When HfMoN₂ [P6̄, hexagonal] (+1% uniaxial strain parallel to [0001]) is calculated with WC, the computed band gap is 0.00 eV. When yttrium monotelluride (YTe) [Fm3̄m, cubic] (same cell size and shape as LaTe) is calculated with PET-MAD-S 1.6 (machine-learned potential) (remark: without LO-TO splitting), the highest zone-center phonon frequency is 123 cm⁻¹. When chalcopyrite copper aluminum sulfide is calculated with WC, the computed smallest direct gap is 1.674 eV. In the lab, it shows a band gap of 3.5 eV (optical absorption and thermoreflectance). When a sheet of Sb2Te3 is calculated with r2SCAN+D3(BJ), the ionization potential is 5.02 eV. We ran AM05 on As₂Ga₃InSb₂ [P3m1, trigonal] (under biaxial strain of +1.6% in the (0001) plane) and found that its energy relative to the unstrained cell is 4.952 meV/atom and its mean in-plane stress, positive in tension is 1.736 GPa. When CaCu₃Zn₂ [Cmmm, orthorhombic] (under biaxial strain of -1% in the (010) plane) is calculated with WC, the density of states within about 0.2 eV of the Fermi level is 0.429 states/eV per atom, the energy relative to the unstrained cell is 1.947 meV/atom and the mean in-plane stress, positive in tension is -1.993 GPa. We ran PBEsol on HfO₂Sr [R3m, rhombohedral] (remark: doubtful) and found that its mean electron effective mass is 0.89 electron masses. When a two-dimensional crystal of Ba₂GeS₄Sn is calculated with PBE, the computed band gap is 0.56 eV. When zirconium dioxide (ZrO₂) [Fm3̄m, cubic] (at 16 GPa) is calculated with optB88-vdW, the volume is 10.5 Å³ per atom. Measurements on ZrO2 (Fm-3m) at ambient pressure find a volume of 10.99 Å³/atom (diffraction). We ran MACE-MPA-0 (machine-learned potential) on thallium indium disulfide-II and found that its volume is 24.8 Å³ per atom. Experimentally, it has a volume of 23.39 Å³/atom (diffraction). When Ag₂BrCl₃Hg₂ [Pmm2, orthorhombic] is calculated with PBE (remark: doubtful), the lattice constant c is 9.428 Å. We ran LDA on Al₂GaN₃ [Cm, monoclinic] (under biaxial strain of +0.75% in the (010) plane) and found that its mean electron effective mass is 0.27 electron masses.